HSE06 predicts that RbZnSb (P6_3/mmc) has a density ρ of 4.411 g/cm^3, a mean nearest-neighbour (NN) spacing of 3.051 Å, a lattice parameter a of 4.572 Å, a unit-cell edge length c of 11.34 Å and a mean Rb-site bond distance (CN = 12) of 3.873 Å. Measurements on it find a = 4.547 Å (single crystal, 100 K, single-crystal X-ray diffraction). PET-MAD-S 1.6 (machine-learned potential) predicts that Ti2MoSi (Ama2) has a cell volume per atom of 15 Å³ per atom. PBEsol+DMFT gives WPtRu (P4/nmm) a maximum long-time d-shell magnetic moment in the paramagnetic phase of 0.147 μB, a highest instantaneous on-site magnetic moment of the d electrons of 1.588 μB and a quasiparticle mass renormalization of 1.125. MACE-MPA-0+D3(BJ) (machine-learned potential) gives Y4Al3GaO12 (P-1) an incompressibility of 193 GPa.